Computed values

ZrSn2S2Se4 in C2/m, no. 12, at 1 GPa by r2SCAN+D3(BJ) => calculated min. direct gap 0.869 eV
CsKPdGe2 in P-6m2, no. 187 by DFT-LDA => calculated min. direct gap 0.311 eV
ZrO2 in P42/nmc, +2% uniaxial strain along [001] by DFT (PBEsol) => calculated min. direct gap 4.158 eV [experimental value: ZrO2 (tetragonal, P42/nmc): smallest direct gap = 5.87 eV (film, nanostructure, 5 nm layers in Al2O3 nanolaminate, Al2O3 absorption subtracted, optical transmission and reflection)]
Rb2MgGeTe4 in I-42m, no. 121 by SCAN => calculated min. direct gap 1.234 eV
monoclinic SiAs, at 3 GPa by r2SCAN+D3(BJ) => calculated min. direct gap 0.869 eV [experimental value: SiAs (C2/m) at ambient pressure: band gap = 1.45 eV (powder, diffuse reflectance)]
SrAl2P2 in R-3m, on the lattice of SrIn2P2 by PBEsol+D3(BJ) (remark: doubtful: the gap is so narrow that the bands may be crossed or inverted) => calculated min. direct gap 0.640 eV
ScCd3AlO6 in R3m, no. 160, at 12 GPa by optB88-vdW => calculated min. direct gap 0.828 eV
Ba3CaTe4 in P4/mmm, no. 123 by DD-RSH-CAM => calculated min. direct gap 2.665 eV